Calculated properties

Compound & Symmetry & Case & Theory & Remark & Result & expt. \\
\hline
monoclinic Ba6Zn7F26 & C2/m, no. 12 & - & r2SCAN & - & energy above hull 0.0 meV/atom; cohesive energy 4.51 eV/atom; density 5.36 g/cm³ & - \\
monoclinic AgIr(SO4)2 & C2/m, no. 12 & electrons in the conduction band & r2SCAN + SOC & - & Seebeck coefficient at 300 K (doping 1e+18 per cm³) -737 μV/K; Seebeck coefficient at 300 K (doping 1e+19 per cm³) -538 μV/K; Seebeck coefficient at 300 K (doping 1e+20 per cm³) -340 μV/K; Seebeck coefficient at 300 K (doping 1e+21 per cm³) -143 μV/K & - \\
hexagonal BaPtO3 & P63mc, no. 186 & - & r2SCAN & - & energy of formation -1.72 eV/atom & - \\
La2BiO5 & P21/c & holes & r2SCAN + SOC & The undoped crystal's own electrons and holes change the coefficient by 10 μV/K or more up to 10²⁰ per cm³ at 300 K, up to 10²⁰ at 600 K and up to 10²¹ at 900 K, and the second set's often at heavier doping and lower temperature too. Those values, of which some even have their sign reversed, hang on the gap, and on giving electrons and holes the same relaxation time. r2SCAN usually makes a gap too narrow. HSE06 gives these bands a gap of 0.11 eV & Seebeck coefficient at 300 K (doping 1e+18 per cm³) -6 μV/K; Seebeck coefficient at 300 K (doping 1e+19 per cm³) 19 μV/K; Seebeck coefficient at 300 K (doping 1e+20 per cm³) 114 μV/K; Seebeck coefficient at 300 K (doping 1e+21 per cm³) 38 μV/K & - \\
orthorhombic Sr2MgCrN4 & Pmmn, no. 59 & - & r2SCAN + SOC & The undoped crystal's own electrons and holes change the coefficient by 10 μV/K or more up to 10¹⁸ per cm³ at 900 K, and the second set's often at heavier doping and lower temperature too. Those values hang on the gap, and on giving electrons and holes the same relaxation time. r2SCAN usually makes a gap too narrow. HSE06 gives these bands a gap of 1.97 eV & undoped conductivity over relaxation time (a, 600 K) 9.2e-05 ×10¹⁸ per Ω m s; undoped conductivity over relaxation time (a, 900 K) 0.0085 ×10¹⁸ per Ω m s; undoped conductivity over relaxation time (b, 600 K) 0.00011 ×10¹⁸ per Ω m s; undoped conductivity over relaxation time (b, 900 K) 0.0094 ×10¹⁸ per Ω m s; undoped conductivity over relaxation time (c, 600 K) 3.2e-05 ×10¹⁸ per Ω m s; undoped conductivity over relaxation time (c, 900 K) 0.0024 ×10¹⁸ per Ω m s & - \\
trigonal Nb10Si6C & P-31m, no. 162 & - & r2SCAN & - & highest phonon frequency 569 cm-1; mean phonon frequency 262 cm-1; Debye temperature of the mean phonon frequency 503 K; widest phonon gap 122 cm-1; zero point energy 48.8 meV/atom; isochoric specific heat at 298 K 0.329 J/(g K) & - \\
monoclinic CuSeO4 & P21/m, no. 11 & at 300 K & r2SCAN & - & frequency below which heat is carried (50%) 64 cm-1; frequency below which heat is carried (90%) 224 cm-1 & - \\
Zr2Ni2AlSb & I-42d & - & r2SCAN & signs depend on the cell's orientation & electrons' part of the Pockels coefficient (r41) -3.96 pm/V; electrons' part of the Pockels coefficient (r63) -3.98 pm/V & - \\
tetragonal HgZnS2 & I-42d, no. 122 & - & r2SCAN & - & vibrational free energy (50 K) 32 meV/atom; vibrational free energy (100 K) 26 meV/atom; vibrational free energy (200 K) 3 meV/atom; vibrational free energy (298 K) -29 meV/atom; vibrational free energy (600 K) -173 meV/atom; vibrational free energy (1000 K) -422 meV/atom & - \\
Li2UBr6 & P-31c & - & r2SCAN+rVV10 and PBEsol+U & - & highest polar longitudinal frequency 277 cm-1 & - \\
triclinic Fe2B2O5 & P-1, no. 2 & - & r2SCAN+U and HSE06 & - & highest polar longitudinal frequency 1547 cm-1 & - \\
gamma-Li3VO4 & - & - & r2SCAN & - & static permittivity 6.6 & Li3VO4 (Pmn21): static permittivity 6.65 (powder, microwave dielectric measurement) \\
orthorhombic LaNi & Cmcm, no. 63 & - & r2SCAN & - & highest phonon frequency 150 cm-1; mean phonon frequency 89 cm-1; Debye temperature of the mean phonon frequency 171 K; widest phonon gap 0 cm-1; zero point energy 16.6 meV/atom; isochoric specific heat at 298 K 0.248 J/(g K) & Debye temperature 166 K (CrB type, from Bloch-Grüneisen fit to resistivity, Bloch-Grüneisen resistivity fit) \\
monoclinic Ga2Se5 & C2/m, no. 12 & holes & HSE06 + SOC & - & highest power factor over relaxation time (300 K) 14 ×10¹⁰ W/(m K² s); highest power factor over relaxation time (600 K) 36 ×10¹⁰ W/(m K² s); highest power factor over relaxation time (900 K) 51 ×10¹⁰ W/(m K² s) & - \\
orthorhombic SrCaCdP2 & Cmc21, no. 36 & - & r2SCAN+rVV10 & - & mean on site force constant (Sr) 68 N/m; mean on site force constant (Ca) 90 N/m; mean on site force constant (Cd) 94 N/m; mean on site force constant (P) 105 N/m & - \\
wurtzite-kesterite Cu2ZnSiS4 & - & - & r2SCAN & - & static permittivity 8.8 & - \\
MgCd2S3 & Cmc21 & holes & r2SCAN + SOC & - & Seebeck coefficient at 600 K (doping 1e+18 per cm³) 719 μV/K; Seebeck coefficient at 600 K (doping 1e+19 per cm³) 521 μV/K; Seebeck coefficient at 600 K (doping 1e+20 per cm³) 326 μV/K; Seebeck coefficient at 600 K (doping 1e+21 per cm³) 146 μV/K & - \\
RbInTe2 & I4/mcm & electrons & r2SCAN + SOC & - & highest power factor over relaxation time (300 K) 11 ×10¹⁰ W/(m K² s); highest power factor over relaxation time (600 K) 25 ×10¹⁰ W/(m K² s); highest power factor over relaxation time (900 K) 40 ×10¹⁰ W/(m K² s) & - \\
rhombohedral Mn3WO6 & R-3, no. 148 & - & r2SCAN+U & - & highest mode slope 2.6 cm-1/GPa; highest mode Gruneisen parameter 0.44; least Gruneisen parameter of modes from 50 cm-1 0.32; bulk modulus 136 GPa & - \\
rhombohedral NaZnHSe & R-3m, no. 166 & - & r2SCAN & - & vibrational free energy (50 K) 63 meV/atom; vibrational free energy (100 K) 59 meV/atom; vibrational free energy (200 K) 42 meV/atom; vibrational free energy (298 K) 15 meV/atom; vibrational free energy (600 K) -104 meV/atom; vibrational free energy (1000 K) -316 meV/atom & - \\
trigonal Mo2SeS3 & P3m1, no. 156 & - & r2SCAN+rVV10 & - & thermal pressure at 300 K (a) 1.8 MPa/K; thermal pressure at 300 K (b) 1.8 MPa/K; thermal pressure at 300 K (c) 0.60 MPa/K & - \\
Y2Hf2O5Se2 & I4/mmm & holes & HSE06 + SOC & - & Seebeck coefficient at 600 K (doping 1e+18 per cm³) 529 μV/K; Seebeck coefficient at 600 K (doping 1e+19 per cm³) 330 μV/K; Seebeck coefficient at 600 K (doping 1e+20 per cm³) 139 μV/K; Seebeck coefficient at 600 K (doping 1e+21 per cm³) 43 μV/K & - \\
monoclinic AlNbO4 & - & holes & HSE06 + SOC & The holes are so heavy that they may hop rather than move in bands, which the calculation assumes & Seebeck coefficient at 600 K (doping 1e+18 per cm³) 844 μV/K; Seebeck coefficient at 600 K (doping 1e+19 per cm³) 646 μV/K; Seebeck coefficient at 600 K (doping 1e+20 per cm³) 448 μV/K; Seebeck coefficient at 600 K (doping 1e+21 per cm³) 252 μV/K & - \\
triclinic BaYCo2O5 & P1, no. 1 & - & r2SCAN+U & - & rms displacement along one axis at 0 K (Ba) 0.037 Å; rms displacement along one axis at 0 K (Y) 0.037 Å; rms displacement along one axis at 0 K (Co) 0.039 Å; rms displacement along one axis at 0 K (O) 0.059 Å & - \\